DFT results

At the Buckingham (force field) level, rutile titanium dioxide [P4₂/mnm] (under uniaxial strain of +0.75% in the [001] direction) shows an energy relative to the unstrained cell of 0.645 meV/atom and a uniaxial stress, positive in tension of 2.714 GPa.

At the PBE+D3(BJ) level, Nb₂SeTe₃ [P3m1] shows a calculated band gap of 0.00 eV.

At the r²SCAN level, VNbC₂ [P6̄m2] (under 15 GPa) (remark: doubtful: the cells may be in different spin or electronic states, so their differences needn't come from the stated change) shows a density of states within about 0.2 eV of the Fermi level of 0.537 states/eV per atom, a mean Fermi velocity of 3.483 10⁵ m/s, a spin polarisation near the Fermi level of 15.16 % and a largest spin moment on one atom of 0.730 μB.

According to r²SCAN+rVV10, FeAg₃ [Pm3̄m] (remark: not the ground state; doubtful: it includes the strain energy of another functional's geometry) has an energy of formation of 0.37 eV/atom.

At the GGA-PBEsol level, L12 NbZn₃ shows a density of 8.248 g/cm³, a mean distance to the nearest neighbour of 2.740 Å, a lattice constant a of 3.875 Å and a mean distance from the Nb site to its 12 nearest neighbours of 2.740 Å. In experiments on NbZn3 (Pm-3m), a = 3.932 Å (Cu3Au type).

According to GGA-PBE, Cu₃BiS₃ [P2₁2₁2₁] ((100) in-plane biaxial strain of -3.6%) has a calculated band gap of 0.40 eV. As measured, unstrained Cu3BiS3 (P212121) has a band gap of 1.2 eV (indirect, approximate, optical absorption).

According to r²SCAN, AuGaC₂O₆ [R3̄] has a mean electron mass of 0.82 m_e.

At the WC level, LiNbO3 [C2/m] shows a volume of 12.0 Å³/atom. Experimentally, LiNbO3 (R3c) has a volume of 10.61 Å³/atom (293 K, diffraction).

At the PBE+U level, La₄NiO₇ [C2/m] shows an energy of formation of -3.36 eV/atom.

According to PET-OMat-S (machine-learned potential), TiMg [Pm3̄m] has an energy relative to the CuPt type structure of 44.68 meV/atom.

According to r²SCAN, spinel cadmium chromite [Fd3̄m] has a net moment of 0.86 μB/atom.

According to GGA-PBE, Sr3FeSn2Sb [Cmce] has a largest spin moment on one atom of 2.480 μB.

At the GGA-PBEsol level, K₂S₂O₄ClF [Pm] (under uniaxial strain of -3% in the [100] direction) shows an energy relative to the unstrained cell of 2.336 meV/atom and a uniaxial stress, positive in tension of -1.121 GPa.

According to GGA-PBE, wurtzite zinc sulfide [P6₃mc] has a lowest optical phonon at the zone centre (negative if imaginary) of 67.41 cm⁻¹, a mean electronic relative permittivity of 5.845, a long-wavelength refractive index (mean over directions) of 2.418 and a birefringence (extraordinary less ordinary index) of 0.023. Experiment gives ZnS (phase not stated) an electronic permittivity of 5.14 (298 K). Experiment gives ZnS (wurtzite, P63mc) a size of the birefringence of 0.004 (single crystal, at 1400 nm). Experiment gives ZnS (zincblende, F-43m) a refractive index of 2.37 (average index).

According to PET-OMAD-S (machine-learned potential), Zr₃N [R3̄c] ((0001) in-plane biaxial strain of -1.5%) has an energy relative to the unstrained cell of 5.738 meV/atom and a mean in-plane stress, positive in tension of -3.549 GPa.

According to Stillinger-Weber (force field), Zn₆S₃SeTe₂ [P3m1] ((0001) in-plane biaxial strain of -1.6%) has a volume of 23.0 Å³/atom.